## BaMgS2 (Pmmn)
r2SCAN results
lattice constant a: 4.246 Å
lattice constant b: 5.048 Å
lattice constant c: 9.493 Å
density: 3.685 g/cm³
mean distance to the nearest neighbour: 2.645 Å

## Pb3CaGe2O8 (C2), uniaxial strain ∥ [010]: +0.5%
HSE06 results
lattice constant a: 6.967 Å
lattice constant b: 9.893 Å
lattice constant c: 6.958 Å
density: 7.123 g/cm³
mean distance to the nearest neighbour: 1.933 Å
shortest distance from Ca to its first shell of neighbours: 2.370 Å

## Mn4V3Ti (Pmmm)
PBEsol results
lattice constant a: 2.858 Å
lattice constant b: 4.058 Å
lattice constant c: 8.078 Å
density: 7.452 g/cm³
mean distance to the nearest neighbour: 2.451 Å

## BiCu (Pmma)
r²SCAN+D3(BJ) results
lattice constant a: 5.113 Å
lattice constant b: 4.207 Å
lattice constant c: 7.964 Å
density: 10.57 g/cm³
mean distance to the nearest neighbour: 2.642 Å
shortest distance from Cu to its first shell of neighbours: 2.541 Å
experiment: a = 5.189, b = 4.231, c = 7.867 Å (orthorhombic, Co2InTb type, 100 K, Pmma setting, synchrotron powder XRD, on the paper's own axes)

## BiInCsH (P3m1), under biaxial strain of -2% in the (0001) plane
HSE06 results
lattice constant a: 4.690 Å
lattice constant c: 6.939 Å
density: 5.750 g/cm³
mean distance to the nearest neighbour: 2.372 Å
shortest distance from H to its first shell of neighbours: 1.828 Å
longest distance from H to its first shell of neighbours: 1.828 Å

## chalcopyrite SnCdAs2 (I-42d), under biaxial strain of -0.75% in the (110) plane
PBEsol results
lattice constant a: 6.105 Å
lattice constant c: 11.92 Å
density: 5.696 g/cm³
mean distance to the nearest neighbour: 2.617 Å
shortest distance from Cd to its first shell of neighbours: 2.624 Å
longest distance from Cd to its first shell of neighbours: 2.631 Å
experiment: unstrained SnCdAs2 (chalcopyrite, I-42d): a = 6.089, c = 11.925 Å (298 K), density 5.72 g/cm³

## CdNi2Br6 (P-31m)
r²SCAN+rVV10 results
lattice constant a: 6.512 Å
lattice constant c: 6.209 Å
density: 5.165 g/cm³
mean distance to the nearest neighbour: 2.580 Å

## GePb8C3 (P3m1), under biaxial strain of +1% in the (0001) plane
r²SCAN+rVV10 results
lattice constant a: 3.658 Å
lattice constant c: 27.44 Å
density: 9.224 g/cm³
mean distance to the nearest neighbour: 2.451 Å
shortest distance from C to its first shell of neighbours: 1.848 Å
longest distance from C to its first shell of neighbours: 2.286 Å

## GaPt2Sc3 (Immm), under biaxial strain of -1% in the (010) plane
r2SCAN results
lattice constant a: 3.517 Å
lattice constant b: 4.375 Å
lattice constant c: 14.53 Å
density: 8.835 g/cm³
mean distance to the nearest neighbour: 2.704 Å
shortest distance from Ga to its first shell of neighbours: 2.807 Å

## Co2Ge (Pnma), spin polarisation off
PBEsol results
lattice constant a: 4.937 Å
lattice constant b: 3.753 Å
lattice constant c: 7.154 Å
density: 9.547 g/cm³
mean distance to the nearest neighbour: 2.343 Å
experiment: Co2Ge (hexagonal, P63/mmc): density 8.91 g/cm³ (theoretical); Co2Ge (orthorhombic Co2Si-type, Pnma): a = 5.02, b = 3.82, c = 7.26 Å (XRD, on the paper's own axes)

## BaMgAgGa (R3m), at 3 GPa
r2SCAN results
lattice constant a: 4.643 Å
lattice constant c: 16.97 Å
density: 5.332 g/cm³
mean distance to the nearest neighbour: 2.854 Å
shortest distance from Ag to its first shell of neighbours: 2.714 Å
longest distance from Ag to its first shell of neighbours: 2.862 Å

## SnGe5SeTe5 (Cm), +3% uniaxial strain along [001]
r2SCAN results
remark: doubtful: the cells may differ in a second way, such as a distortion that only some of them made, so their differences needn't come from the stated change
lattice constant a: 22.44 Å
lattice constant b: 4.209 Å
density: 6.026 g/cm³
mean distance to the nearest neighbour: 2.787 Å
shortest distance from Sn to its first shell of neighbours: 2.817 Å
longest distance from Sn to its first shell of neighbours: 3.349 Å

## Cu3AsTe4 (Pmn2_1)
r2SCAN results
lattice constant a: 8.421 Å
lattice constant b: 7.231 Å
lattice constant c: 6.948 Å
density: 6.090 g/cm³
mean distance to the nearest neighbour: 2.554 Å
shortest distance from Te to its first shell of neighbours: 2.530 Å

## Ga2Co3Mn (P-3m1), under 6 GPa pressure
r2SCAN results
lattice constant a: 3.987 Å
lattice constant c: 9.793 Å
density: 9.143 g/cm³
mean distance to the nearest neighbour: 2.412 Å
shortest distance from Mn to its first shell of neighbours: 2.429 Å
longest distance from Mn to its first shell of neighbours: 2.493 Å

## C6H16ClIN2Zn (C2/c), under 2 GPa pressure
r²SCAN+D3(BJ) results
lattice constant a: 21.79 Å
lattice constant b: 6.907 Å
lattice constant c: 14.29 Å
density: 2.271 g/cm³
mean distance to the nearest neighbour: 1.247 Å
shortest distance from Zn to its first shell of neighbours: 2.063 Å

## SrRbCl3 (P4/mbm)
HSE06 results
lattice constant a: 7.778 Å
lattice constant c: 5.724 Å
density: 2.680 g/cm³
mean distance to the nearest neighbour: 2.983 Å

## PbO2 (Pnma), uniaxial strain ∥ [010]: +3%
r2SCAN results
lattice constant a: 7.932 Å
lattice constant b: 3.627 Å
lattice constant c: 5.646 Å
density: 9.780 g/cm³
mean distance to the nearest neighbour: 2.200 Å
shortest distance from Pb to its first shell of neighbours: 2.200 Å
experiment: unstrained PbO2 (P42/mnm): density 9.3 g/cm³ (specific gravity)

## Al3Ga2InAs6 (P3m1), uniaxial strain ∥ [11-20]: -0.8%
HSE06 results
lattice constant a: 4.051 Å
lattice constant c: 20.06 Å
density: 4.600 g/cm³
mean distance to the nearest neighbour: 2.470 Å
longest distance from As to its first shell of neighbours: 2.633 Å
mean transverse strain: 0.405 %

## Ni9Al2Si (P4/mmm), at 3 GPa
r2SCAN results
lattice constant a: 3.489 Å
lattice constant c: 10.46 Å
density: 7.962 g/cm³
mean distance to the nearest neighbour: 2.445 Å
shortest distance from Al to its first shell of neighbours: 2.467 Å
longest distance from Al to its first shell of neighbours: 2.500 Å

## CdGePAs (I2_12_12_1)
r2SCAN results
lattice constant a: 5.825 Å
lattice constant b: 5.908 Å
lattice constant c: 11.08 Å
density: 5.067 g/cm³
mean distance to the nearest neighbour: 2.429 Å

## ZnCdS2 (Pna2_1)
HSE06 results
lattice constant a: 6.902 Å
lattice constant b: 8.019 Å
lattice constant c: 6.526 Å
density: 4.449 g/cm³
mean distance to the nearest neighbour: 2.398 Å

## Ni8B3C (P422), under biaxial strain of -1.2% in the (110) plane
r2SCAN results
lattice constant a: 4.884 Å
lattice constant c: 4.219 Å
density: 8.485 g/cm³
mean distance to the nearest neighbour: 2.083 Å
shortest distance from B to its first shell of neighbours: 2.071 Å
longest distance from B to its first shell of neighbours: 2.117 Å

## Ir2Ni (Cmcm)
PBEsol results
lattice constant a: 3.691 Å
lattice constant b: 11.31 Å
lattice constant c: 3.722 Å
density: 18.95 g/cm³
mean distance to the nearest neighbour: 2.619 Å

## Sn3TaSSe7 (P3m1)
r²SCAN+D3(BJ) results
lattice constant a: 3.724 Å
lattice constant c: 24.77 Å
density: 6.263 g/cm³
mean distance to the nearest neighbour: 2.657 Å
shortest distance from Se to its first shell of neighbours: 2.637 Å
longest distance from Se to its first shell of neighbours: 2.685 Å

## ZnAu2Ba2 (C2/m), under biaxial strain of -1.6% in the (001) plane
r2SCAN results
lattice constant a: 11.96 Å
lattice constant b: 4.498 Å
lattice constant c: 12.43 Å
density: 8.082 g/cm³
mean distance to the nearest neighbour: 2.945 Å
shortest distance from Ba to its first shell of neighbours: 3.391 Å

## Mg3Ni2In2 (R-3m)
r2SCAN results
lattice constant a: 4.505 Å
lattice constant c: 21.01 Å
density: 5.664 g/cm³
mean distance to the nearest neighbour: 2.659 Å

## Al3Ga5As8 (R3m), R3m ordering, 38% unlike pairs
HSE06 results
remark: doubtful: the cell may not be fully relaxed
lattice constant a: 4.019 Å
lattice constant c: 78.71 Å
density: 4.655 g/cm³
mean distance to the nearest neighbour: 2.460 Å

## CrAsS4 (C2/m), relaxed from C2/m polymorph 1
r²SCAN+rVV10 results
lattice constant a: 11.29 Å
lattice constant b: 7.264 Å
lattice constant c: 6.141 Å
density: 3.365 g/cm³
mean distance to the nearest neighbour: 2.215 Å
β of the conventional cell: 90.92 °

## Al3Ni3Co2 (Amm2), under 10 GPa pressure
PBEsol results
lattice constant a: 3.675 Å
lattice constant b: 7.270 Å
lattice constant c: 6.410 Å
density: 7.270 g/cm³
mean distance to the nearest neighbour: 2.380 Å
shortest distance from Ni to its first shell of neighbours: 2.343 Å

## Si4GeSn3 (P3m1), under biaxial strain of -1.6% in the (0001) plane
r2SCAN results
lattice constant a: 4.099 Å
lattice constant c: 13.75 Å
density: 4.489 g/cm³
mean distance to the nearest neighbour: 2.486 Å
shortest distance from Ge to its first shell of neighbours: 2.480 Å
longest distance from Ge to its first shell of neighbours: 2.665 Å

## HfLi2F6 (P-31m), under 3 GPa pressure
r2SCAN results
lattice constant a: 4.866 Å
lattice constant c: 4.576 Å
density: 5.420 g/cm³
mean distance to the nearest neighbour: 1.971 Å
shortest distance from F to its first shell of neighbours: 1.967 Å
longest distance from F to its first shell of neighbours: 2.004 Å
experiment: HfLi2F6 (P-31m) at ambient pressure: a = 4.975, c = 4.645 Å (293 K, diffraction)

## BiSnCaBaO6 (F-43m), under 3 GPa pressure
r2SCAN results
lattice constant a: 8.375 Å
density: 6.798 g/cm³
mean distance to the nearest neighbour: 2.231 Å
shortest distance from Ba to its first shell of neighbours: 2.962 Å
longest distance from Ba to its first shell of neighbours: 2.962 Å
change in volume: -2.030 %